Computed values

the RPA on a second structure type (on r2SCAN's orbitals) run on AgI (space group F-43m), type: rock salt finished: RPA relative energy of the rock-salt structure = 21 meV per atom, absolute value of the energy difference with respect to the NaCl-type structure in the random-phase approximation = 21 meV per atom
r2SCAN+rVV10 run on GaBAs2 (space group I-42d) finished: total magnetic moment per atom = 0.00 μB/atom
r2SCAN run on HfAg2CaO4 (space group C2/m) finished: enthalpy of formation = -2.31 eV per atom
r2SCAN run on Ni4ScSi2 (space group P42/mnm), (1 1 1) surface plane, NSP calculation finished: γ_surf = 2.16 J m-2
r2SCAN+U run on Y5V2O12 (space group P-1) finished: V/N = 12.7 Å³ per atom
r2SCAN+U run on ZrNi2ZnO5 (space group P21/c) finished: D_calc = 6.15 g/cm³, decomposition energy (negative if stable) = 65 meV per atom
r2SCAN+rVV10 run on AgSrSb (space group P63/mmc) finished: V/N = 28.0 Å³ per atom [observed: volume 27.93 Å³/atom (diffraction)]
r2SCAN+rVV10 run on PtCuS2 (space group C2/m) finished: enthalpy of formation = -0.25 eV per atom
r2SCAN run on Ru2TiO6 (space group P-421m) finished: D_calc = 6.09 g/cm³, decomposition energy (negative if stable) = 14 meV per atom, cohesive energy = 5.70 eV per atom, D(EF) = 0.27 per eV per atom
r2SCAN run on Cs2ReF6 (space group P-3m1) finished: V/N = 18.9 Å³ per atom
r2SCAN+rVV10 run on Zn2MnWS6 (space group P1) finished: total magnetic moment per atom = 0.00 μB/atom
r2SCAN run on Cu4Ru2Si (space group I4/mmm) finished: total magnetic moment per atom = 0.00 μB/atom